Simulation summary

[rSCAN] cubic MnPd2Sb [Fm-3m], on the lattice of MnCo2Sb: total magnetic moment per atom = 1.00 Bohr magnetons per atom [experimental value: unstrained MnPd2Sb (phase not stated): saturation moment per atom 1.1 μB]
[r2SCAN meta-GGA] monoclinic WGeSi [Cm]: atomic volume = 14.2 Å^3/atom
[GFN1-xTB (tight binding)] monoclinic Ti3SnO8 [C2/m], +2.4% biaxial strain in the (001) plane: orientationally averaged effective hole mass (harmonic average) = 0.766 m_0, strain energy E_s = 6.211 meV atom⁻¹, average of the two in-plane principal stresses (tension taken as positive) = 4.418 GPa
[PBEsol+D3(BJ)] tetragonal SrAgSF [P4/nmm], -3.6% uniaxial strain along [001]: strain energy E_s = 3.990 meV atom⁻¹, uniaxial normal stress (compression negative) = -1.987 GPa
[optB88-vdW] cubic Sr2HfSnO6 [Fm-3m], at 2 GPa: orientationally averaged effective hole mass (harmonic average) = 1.214 m_0
[PBE+D3(BJ)] GaS [R3m], +1.2% uniaxial strain along [0001]: atomic volume = 21.6 Å^3/atom [experimental value: unstrained GaS (P63/mmc): volume 21.57 Å³/atom (diffraction)]
[PBE0@PBE] PbSrHf2O6 [P4/mmm]: calculated VBM–CBM gap = 5.33 eV
[DFT (PBE)] orthorhombic Ga2BAs3 [Imm2], -3% biaxial strain in the (010) plane, other dimensions held: calculated direct band gap = 0.748 eV